DFT results

tetragonal YbFeIn5 in P4/mmm
functional: r2SCAN
remark: not the ground state; 4f moments left out
spin polarisation near the Fermi level: -29.80 %
largest spin moment on one atom: 2.552 μB

hexagonal CeAuGe in P63mc
functional: mBEEF
spin polarisation near the Fermi level: 89.73 %
largest spin moment on one atom: 0.934 μB
expt.: ordered moment = 1.1 μB (for Ce, neutron powder diffraction)

tetragonal FePdP in P4/nmm
functional: PBEsol
remark: doubtful: two programs disagree under PBEsol
spin polarisation near the Fermi level: -29.85 %

orthorhombic MnFe3Pd3Ni in Pmm2, biaxial ε_∥ = +1.6%, (001) plane
functional: PBEsol
spin polarisation near the Fermi level: -54.59 %
largest spin moment on one atom: 3.451 μB
energy relative to the unstrained cell: 7.481 meV/atom
mean in-plane stress, positive in tension: 5.677 GPa

hexagonal UPtSb in P63/mmc
functional: HSE06
spin polarisation near the Fermi level: 24.34 %
largest spin moment on one atom: 2.381 μB

hexagonal Mn3Ge, [0001] axis strained uniaxially by +1.5%
functional: r2SCAN
remark: doubtful
spin polarisation near the Fermi level: -33.81 %

Y2TiAu6 in P6/mmm
functional: HISS
spin polarisation near the Fermi level: -9.03 %
largest spin moment on one atom: 1.466 μB

orthorhombic Mn3Co4Ge in Fmmm
functional: r2SCAN
remark: doubtful
spin polarisation near the Fermi level: 50.30 %

orthorhombic VNb2WSe8 in Pmm2
functional: rVV10
remark: doubtful
spin polarisation near the Fermi level: -11.97 %

cubic Fe4PtPd in F-43m, parallel spin alignment
functional: mBEEF
remark: doubtful
spin polarisation near the Fermi level: -54.03 %

RuRhNi2Cu8 in I4/mmm
functional: HSE06
remark: doubtful
spin polarisation near the Fermi level: -26.23 %

CsIrF6 in R-3m
functional: WC
spin polarisation near the Fermi level: -100 %
largest spin moment on one atom: 0.866 μB